First-principles data

VO [Pmmn]
functional: r2SCAN
ρ: 5.72 g/cm3
cohesive energy Ec: 5.98 eV per atom
observed: VO (Fm-3m): cohesive energy 1195 kJ/mol (heats of formation); VO (rock-salt, Fm-3m): density 5.758 g/cm³ (287 K)

ZnBa₂Se₃ [Pnma]
functional: r2SCAN+rVV10
ρ: 5.42 g/cm3
formation energy ΔEcp relative to the most competing phases: -17 meV per atom
cohesive energy Ec: 4.26 eV per atom

In3Te4 [P-3m1]
functional: r2SCAN+rVV10
bulk modulus B0: 26 GPa

ScPt2In [Fm-3m]
functional: r2SCAN+rVV10
shear elastic modulus: 30 GPa
E: 85 GPa

wolframite-type MnMoO4 [P2/c]
functional: r2SCANh
V/N: 11.3 A^3/atom
observed: MnMoO4 (C2/m): volume 14.23 Å³/atom (diffraction)

alpha-W₂La₂O₉, start: r²SCAN
functional: GW (G0W0@r2SCAN)
calculated VBM–CBM gap: 4.93 eV

(112) ZnNi₄La₂Si₃ surface [P-4m2]
functional: r2SCAN
remark: on (112), with the saddle 0.28 eV below the gas
activation barrier Ea for dissociative adsorption of H₂O(g) calculated with the r2SCAN functional: 0.00 eV

TiZr₃Ba₄O₁₂ [P4/mmm]
functional: r2SCAN
bulk modulus B0: 166 GPa